Simulation summary

A15 Nb₃Pt, point defect Ta_{Nb}, 1 in 24; DFT-r2SCAN (remark: doubtful); DOS within ~0.4 eV of E_F: 0.978 states/eV per atom
SnZnSeTe (R3m); DFT-PBE; DOS within ~0.2 eV of E_F: 0.202 states/eV per atom; Fermi velocity averaged over the Fermi surface: 6.433 10⁵ m/s
rock-salt HfN(0 0 1), 9.0 Å film; DFT-r2SCAN; E_vac − E_F: 2.22 eV [experimental value: HfN (Fm-3m): work function = 3.7 eV]
theta-Al₂Cu (I4/mcm), neutral point defect Vac_{Cu}, 24-atom cell, Cu-rich; DFT (LDA); ΔE_f: 1.12 eV
MgZnSe₂(112̄0) (R3m), 12.2 Å film; HSE06+D3(BJ)-ATM; calculated direct band gap: 3.184 eV
Ag₂As₂S₃Te₂Se (Cm); DFT-r2SCAN; DOS within ~0.4 eV of E_F: 0.161 states/eV per atom
Sn₃SiGe₃C (P3m1); DFT (LDA) (remark: doubtful: it includes the strain energy of another functional's geometry); formation energy from the elements: 0.54 eV atom⁻¹
ZrTa2Mo3C6 (P2/m); WC (remark: doubtful: it includes the strain energy of another functional's geometry); formation energy from the elements: -0.35 eV atom⁻¹
SnGe₃ (C2/m); PBE+D3(BJ); DOS within ~0.2 eV of E_F: 0.085 states/eV per atom
ZnCd3Te4 (P-43m); DFT-HSE06; calculated bandgap energy: 1.84 eV
Sb₂S₃ (R3̄m), neutral point defect Vac_{S} (3-fold site), 35-atom cell; HSE06@PBE; calculated widest DOS gap near the Fermi level E_F: 0.532 eV; calculated HOMO-LUMO energy gap ΔE_HL: 0.532 eV [experimental value: undoped Sb2S3 (Pnma): band gap = 1.63 eV (300 K, direct)]
Co₂CrSi(1 1 0) (Fm3̄m), 4.0 Å film; BLYP; DOS within ~0.2 eV of E_F: 1.201 states/eV per atom; degree of spin polarisation around E_F: 47.81 %; largest atomic spin magnetic moment: 2.592 μ_B
α-SnO, under +0.5% of biaxial strain in the (001) plane; PBE+D3(BJ); cell parameter a: 3.857 Å; c: 4.721 Å [experimental value: unstrained SnO (P4/nmm): a = 3.8, c = 4.84 Å]
Mg₅In(101̄0) (P6̄2m), 14.4 Å film; DFT-PBEsol; nearest-neighbor distance averaged over all atoms: 3.107 Å; film thickness measured between the outermost atomic centers: 12.71 Å; shortest interatomic contact: 3.086 Å
zinc-blende GaSb (F-43m), (110) surface, 13.2 Å film; PW91; ionization energy: 4.39 eV [experimental value: ionisation energy = 4.91 eV ((110) face)]
Ti₂CuAl (Cmmm), point defect Zr_{Ti}, 25% Zr; optB88-vdW; DOS within ~0.4 eV of E_F: 0.953 states/eV per atom